First-principles data

compound, symmetry, method, average volume per atom [Å³ per atom], experimental value
Cs3NdPm2S6, "C2/m, no. 12", r²SCAN+rVV10, 30.5, -
ZnFe3(P2O7)2, "P21/c, no. 14", r²SCAN+U, 10.8, -
HfPd5Sb, P4/mmm, r2SCAN, 17.4, -
Ti6Ta2Mo, P-3, r2SCAN, 17.1, -
La3Ir2Sn4, "C2/m, no. 12", r2SCAN, 26.2, -
ordered Na0.5Li0.5LuF4, "Cmcm, no. 63", r2SCAN, 12.1, -
(NH4)2Cd3(SO4)3(OH)2·2H2O, "Cmc21, no. 36", r²SCAN+rVV10, 9.6, "volume 9.87 Å³/atom (296 K, diffraction)"
Ba3TeSe2, "Immm, no. 71", r²SCAN+rVV10, 38.4, -